When MoAl2 (space group P6422) is calculated with MACE-MPA-0 (machine-learned potential), the V/N is 15 Å³ per atom. We ran HSE06 on beta-cristobalite SiO₂ (space group I-42d, #122) (+2.4% equibiaxial strain in (100)) and found that its V/N is 16 Å³ per atom. When unstrained SiO2 (P3221) is measured, the volume is 12.56 Å³/atom (diffraction). We ran r2SCAN on rhombohedral Co₉TaHf₂ (space group R-3m, #166) and found that its V/N is 12 Å³ per atom. We ran MACE-MPA-0 (machine-learned potential) on orthorhombic MoCr₄V₂Ta (space group Pmmm, #47) and found that its V/N is 13 Å³ per atom. When monoclinic Re₂V₂C₃ (space group C2/m, #12) is calculated with PBEsol, the V/N is 10 Å³ per atom. We ran PBEsol on Pd8Ni3Pt (space group P1) (+1.6% uniaxial strain along [100]) and found that its V/N is 14 Å³ per atom. We ran PET-MAD-S 1.6 (machine-learned potential) on rhombohedral Bi₂CaNa₄ (space group R-3m, #166) and found that its V/N is 30 Å³ per atom. When orthorhombic GaSCl (space group Amm2, #38) (+1.5% equibiaxial strain in (001)) is calculated with LDA (remark: doubtful: it relaxed to a cell whose proportions differ from the given one's by over 8%), the V/N is 24 Å³ per atom. We ran HSE06 on ε-Fe ([1-100] axis strained uniaxially by +2%) and found that its V/N is 10 Å³ per atom. Experimentally, unstrained Fe (Im-3m) has a volume of 11.77 Å³/atom (300 K, diffraction). We ran EAM (force field) on monoclinic CuAlPt₂W₂ (space group P2₁/m, #11) (-2% equibiaxial strain in (001)) and found that its V/N is 15 Å³ per atom. When orthorhombic Zn₃MgSr₄Ge₄ (space group Pmm2, #25) is calculated with r2SCAN, the V/N is 25 Å³ per atom. We ran HSE06 on Mo3Te4 (space group R-3) (-0.8% biaxial strain in the (11-20) plane) and found that its V/N is 26 Å³ per atom. When unstrained Mo3Te4 (R-3) is measured, the volume is 24.94 Å³/atom (293 K, diffraction).